formula; space group; system; method; remark; calculated energy band gap [eV]; measured
fcc Ti (001); -; 12.3 Å slab; DFT-PBEsol; -; 0.0; bulk Ti (P63/mmc): band gap = 0 eV (a metal, no gap)
rhombohedral ordered Zn0.5Hg0.5Te; R3m, rhombohedral; -; DFT-HSE06; -; 0.7; -
trigonal RbLi2H3 (11-20); P-3m1, trigonal; 8.3 Å slab; DFT-PBE; doubtful: the cells may differ in a second way, such as a distortion that only some of them made, so their differences needn't come from the stated change; 2.5; -
pyrite-type PtSb2; Pa-3, cubic; -; vdW-DF-cx; -; 0.0; band gap = 0.07 eV (295 K)
monoclinic HfSn3S4Se4; Pm, monoclinic; -; HSE06@PBE; -; 0.9; -
rhombohedral BaSrPI; R3m, rhombohedral; -; DFT-PBEsol; -; 1.3; -
CdSe; -; (10-10)-oriented slab, thickness ~11 Å, S replacing the outermost Se atoms; WC; -; 1.4; -
Ni2TlS2; -; (101) film, about 7 Å thick, with Te for the outermost S; DFT-PBEsol; -; 0.0; -
monoclinic MoReS3Se; Pm, monoclinic; -; rev-vdW-DF2; -; 0.0; -
CaF2; Fm-3m; (111) surface, 6.3 Å film; DFT-PBEsol; -; 6.7; bulk CaF2 (Fm-3m): band gap = 12.0 eV (298 K)
cubic YB6 (111); Pm-3m, cubic; 4.7 Å slab; DFT (LDA); -; 0.0; -
KO3Br; R3m; (11-20) surface, 8.9 Å film; DFT-r2SCAN; -; 4.7; -